Simulation summary

Compound	Space group	System	experimental value	Method	Remark	Result
LaY3Se4	Pm-3m	-	-	PBEsol	-	density 6.184 g/cm^3; avg. NN distance rNN 2.893 Å; cell parameter a 5.786 Å; mean interatomic distance between lanthanum and its 6 nearest neighbouring atoms 2.893 Å; mean interatomic distance between yttrium and its 6 nearest neighbouring atoms 2.893 Å
triclinic SrK₂SiS₃Se	No. 1	-	-	PET-MAD-S 1.6 (machine-learned potential)	-	E_form -1.53 eV per atom
Cd2ZnSeTe2	Cm	-	-	Stillinger-Weber (force field)	-	Voigt–Reuss–Hill shear modulus 23.81 GPa; Young's modulus (Voigt–Reuss–Hill average) 61.81 GPa; VRH Poisson's ratio 0.298; polycrystalline longitudinal sound velocity 3.784 km s⁻¹; shear sound speed (polycrystalline) 2.029 km s⁻¹; ΘD (elastic) 217.4 K
orthorhombic Mg₆La₄LiAg	No. 42	-	-	PBEsol	without LO-TO splitting	maximum zone-center phonon frequency (no LO-TO splitting) 312 1/cm
tetragonal MgCd₂Hg₂Se₅	No. 119	-3.6% uniaxial deformation along [110]	-	optB86b-vdW	-	strain-induced change in total energy 2.318 meV/atom; σ (uniaxial, tension positive) -0.650 GPa
tetragonal AlBN₂	No. 115	at p = 4 GPa	-	r2SCAN	-	cell parameter a 2.783 Å; cell length c 8.167 Å; density 3.454 g/cm^3; avg. NN distance rNN 1.705 Å; minimum first-shell distance around Al 1.821 Å; longest Al bond length in the first coordination shell 1.828 Å
monoclinic CdPb₂HgS₃Se	No. 6	-	-	PBEsol	-	directional harmonic mean hole mass ⟨1/mh*⟩⁻¹ 0.732 m0
tetragonal TiRuPdGa	No. 119	-	-	TM	-	DOS near EF (about ±0.2 eV) 0.310 states/eV per atom; ⟨vF⟩ 5.640 10⁵ m/s
tetragonal Nb₂Te	No. 129	-	-	r2SCAN+rVV10	-	DOS near EF (about ±0.2 eV) 0.680 states/eV per atom
orthorhombic ZrIrPtNi	No. 47	-	-	rMS-RPBEl	-	net magnetization 0.14 μ_B/atom
tetragonal MnZnSe₂	No. 115	-	-	rVV10	not the ground state	C44 14.39 GPa; maximum spin magnetic moment on a single atom 4.272 μ_B; VRH Poisson's ratio 0.267
tetragonal HfRh₂Cu	No. 123	-	-	HSE06	-	lowest ω_opt(Γ) (< 0 if imaginary) 121.0 1/cm
orthorhombic V₂TiReS₈	No. 25	-	-	rVV10	without LO-TO splitting	maximum zone-center phonon frequency (no LO-TO splitting) 428 1/cm
orthorhombic ZnAs	-	-2.4% uniaxial deformation along [010]	unstrained ZnAs (Pbca): band gap = 0.9 eV (diffuse reflectance)	HSE06	-	calculated band-gap energy 0.94 eV
tetragonal Fe₅Al₄Si	No. 123	-1.5% biaxial strain parallel to (110)	-	PET-OMat-S (machine-learned potential)	-	average volume per atom 11.3 Å³/atom
orthorhombic ordered InAs₀.₂₅Sb₀.₇₅	No. 25	-2% biaxial strain parallel to (001)	-	HSE06	-	calculated direct gap Eg,dir 0.231 eV; strain-induced change in total energy 6.129 meV/atom; half-trace of the in-plane stress tensor (compression negative) -1.498 GPa